Ru2NbAl (Fm-3m): theory against experiment

Volume. Calculations give 14.36 Å³/atom with hybrid DFT (HSE06), 14.39 Å³/atom with r2SCAN+D3(BJ), 15.34 Å³/atom with BLYP, 14.57 Å³/atom with DFT (r2SCAN), 14.24 Å³/atom with HISS, 15 Å³/atom with RPBE, 14.35 Å³/atom with DFT-PBEsol, 14.09 Å³/atom with DFT (LDA), 14.57 Å³/atom with optB86b-vdW, 14.47 Å³/atom with vdW-DF3-opt1, 15.05 Å³/atom with LAK, 14.95 Å³/atom with SevenNet-l3i5 (machine-learned potential), 14.78 Å³/atom with DFT-PBE and 14.91 Å³/atom with SevenNet-0 (machine-learned potential). Experiment gives 14.43 Å³/atom (diffraction).

Lattice constant a. Calculations give 6.155 Å with DFT (r2SCAN), 6.182 Å with DFT-PBE, 6.091 Å with DFT (LDA) and 6.123 Å with DFT-PBEsol. In the lab it is 6.135 Å (diffraction) and 6.15 Å (295 K, powder X-ray diffraction).